Computed values

ZnAs (space group Pbca), at 16 GPa | PET-OMat-S (machine-learned potential) | volume: 17 Å³/atom; vs experiment: ZnAs (Pbca) at ambient pressure: volume 19.49 Å³/atom (300 K, diffraction)
AgCuAl (space group No. 164) | HSE12 | volume: 15 Å³/atom
NiZrO3 (space group No. 148), +1.5% biaxial strain in the (10-10) plane | PBEsol+SOC | net moment: 0.4 μB/atom
K2MgCdP2 (space group P-4m2) | WC | energy of formation: -0.5 eV/atom
Al2NP (space group No. 31), +1% biaxial strain in the (001) plane | DFT-r2SCAN | energy relative to the unstrained cell: 2.724 meV/atom | mean in-plane stress, positive in tension: 3.028 GPa
CdSc4C2S (space group No. 187), on the lattice of MgSc4C2S | DFT-PBEsol | resistivity from phonons at 300 K (in the basal plane): 64.88 μΩ cm | electron-phonon coupling constant λ: 0.614 | electrons' mean free path at 300 K: 3.021 nm
zinc-blende InSb | HISS+SOC | theoretical smallest direct gap: 0.485 eV; vs experiment: band gap 0.17 eV (298 K, direct)
In4GaP4Sb (space group No. 44), at 6 GPa | GW (G0W0 from r²SCAN) | theoretical band gap: 1.2 eV
ordered GaTe0.75Se0.25 (space group No. 156) | DFT (LDA) | lowest optical phonon at the zone centre (negative if imaginary): 19.04 cm⁻¹
HfRu2Ge (space group No. 225) | DFT-HSE06 | volume: 15 Å³/atom
Al3BP3As (space group Pmm2), -1.5% biaxial strain in the (001) plane | DFT-r2SCAN (remark: doubtful) | mean electronic relative permittivity: 8.547 | long-wavelength refractive index (mean over directions): 2.924
Li3SbS4 (space group P-43m), +0.5% biaxial strain in the (001) plane | r²SCAN+SOC | theoretical band gap: 1.6 eV
LaNbO4 (space group No. 125) | DFT-r2SCAN | theoretical smallest direct gap: 4.293 eV; vs experiment: LaNbO4 (C2/c): optical gap 4.35 eV (from a fit that allows for excitons, at an unstated temperature, by diffuse reflectance, on a powder)
ScHfN (space group No. 187) | TPSS (remark: doubtful: it includes the strain energy of another functional's geometry) | energy of formation: -1.3 eV/atom
ordered Sn0.25Ge0.75O (space group No. 1) | DFT-r2SCAN | theoretical band gap: 2.1 eV
Ti3Pt2NiGa3 (space group No. 189) | DFT-r2SCAN | density: 9.997 g/cm³ | mean distance to the nearest neighbour: 2.567 Å | lattice constant a: 7.149 Å | lattice constant c: 3.008 Å | mean distance from the Ti site to its 13 nearest neighbours: 2.825 Å
Ba2SnS4 (space group No. 40) | r²SCAN+SOC | mean electron mass: 0.56 m_e
PtZn3 (space group No. 123) | DFT-r2SCAN | volume: 14 Å³/atom
PtIr (space group No. 59) | r²SCAN+SOC | volume: 15 Å³/atom
PbSnO3 (space group R-3), at 6 GPa | DFT (LDA) | volume: 14 Å³/atom; vs experiment: PbSnO3 (Fd-3m) at ambient pressure: volume 15.39 Å³/atom (diffraction)
WInO4 (space group P21/c), -3.6% uniaxial strain along [100] | DFT-r2SCAN | longest distance from O to its first shell of neighbours: 2.170 Å | mean transverse strain: 1.224 %
PtRh5 (space group No. 189) | LDA+SOC | theoretical band gap: 0.0 eV
Cu2FeSiS4 (space group No. 121) | DFT-r2SCAN (remark: not the ground state) | theoretical band gap: 0.7 eV
ZrTiSb (space group No. 129) | DFT-PBEsol (remark: without LO-TO splitting) | top optical phonon: 309 cm-1